DFT results

GGA-PBE gives BaSnCO (P3m1, trigonal) (at 2 GPa) a mean atomic volume of 21.3 A^3/atom.
r2SCAN+SOC gives B2 TiRu (Pm-3m, cubic) a mean atomic volume of 14.4 A^3/atom. Experiment gives it a volume of 14.47 Å³/atom (diffraction).
GGA-PBEsol gives Sn6CSi3 (Cm, monoclinic) a mean atomic volume of 25.0 A^3/atom.
GGA-PBEsol predicts that corundum vanadium sesquioxide (R-3c, rhombohedral) (at 2 GPa) has a mean atomic volume of 9.3 A^3/atom. Measurements on V2O3 (R-3c) at ambient pressure find a volume of 9.88 Å³/atom (diffraction).
GGA-PBEsol predicts that ZrVCSn (P3m1, trigonal) has a mean atomic volume of 18.7 A^3/atom.
LDA gives monoclinic Li2MnO3 (-0.8% uniaxial strain along [010]) a mean atomic volume of 7.7 A^3/atom. As measured, unstrained Li2MnO3 (C2/m) has a volume of 8.24 Å³/atom (diffraction).
PET-OMat-S (machine-learned potential) predicts that Li4CoF7 (F-43m, cubic) (+1.5% biaxial strain in the (001) plane) has a mean atomic volume of 12.2 A^3/atom.
PET-OMat-S (machine-learned potential) gives Mn3PtNi8 (P4/mmm) (+2.4% biaxial strain in the (001) plane) a mean atomic volume of 11.9 A^3/atom.
SevenNet-0 (machine-learned potential) predicts that NiTi2S2Se2 (C2/m, monoclinic) has a mean atomic volume of 17.2 A^3/atom.
GGA-PBEsol predicts that Hg2InAs (P63/mmc) (at 2 GPa) has a mean atomic volume of 23.7 A^3/atom.
GGA-PBEsol gives GaAlO3 (R3c, rhombohedral) (+0.8% uniaxial strain along [0001]) a mean atomic volume of 9.2 A^3/atom.
MACE-MPA-0 (machine-learned potential) predicts that MgSnCSe (R3m, rhombohedral) (-0.8% uniaxial strain along [11-20]) has a mean atomic volume of 21.9 A^3/atom.
PET-MAD-S 1.6 (machine-learned potential) predicts that oldhamite (calcium sulfide) has a mean atomic volume of 23.2 A^3/atom. Experimentally, it has a volume of 23.03 Å³/atom (diffraction).
MACE-MPA-0 (machine-learned potential) gives CaMnBi2 (P4/nmm, tetragonal) a mean atomic volume of 28.1 A^3/atom. In experiments on it, the volume is 28.05 Å³/atom (diffraction).
GGA-PBEsol predicts that CdZnS2 (P3m1) (+2% uniaxial strain along [0001]) has a mean atomic volume of 22.1 A^3/atom.
PET-OMat-S (machine-learned potential) gives Ti4AlCN4 (R3m) a mean atomic volume of 9.6 A^3/atom.
GGA-PBE gives Sr2LaRuO6 (R-3, rhombohedral) (-3% biaxial strain in the (11-20) plane) a mean atomic volume of 14.6 A^3/atom.
r²SCAN gives Al4PAs2Sb (P3m1) a mean atomic volume of 23.8 A^3/atom.
EDIP (force field) gives 4H-silicon carbide a mean atomic volume of 10.4 A^3/atom. In experiments on SiC (R3m), the volume is 10.36 Å³/atom (diffraction).
r²SCAN gives PdGe2 (Cmce) a mean atomic volume of 17.4 A^3/atom.
GGA-PBEsol gives Ti4ZrN5 (R-3m) a mean atomic volume of 9.8 A^3/atom.
r²SCAN gives ruthenium (-3.6% biaxial strain in the (11-20) plane) a mean atomic volume of 13.0 A^3/atom. When unstrained Ru (P63/mmc) is measured, the volume is 13.57 Å³/atom (diffraction).
GGA-PBEsol gives Ta2TiVC4 (Pmmm, orthorhombic) (+0.8% biaxial strain in the (010) plane) a mean atomic volume of 10.4 A^3/atom.
GGA-PBEsol gives ordered Cd0.5Zn0.5O (P3m1, trigonal) (-0.75% biaxial strain in the (0001) plane) a mean atomic volume of 13.8 A^3/atom.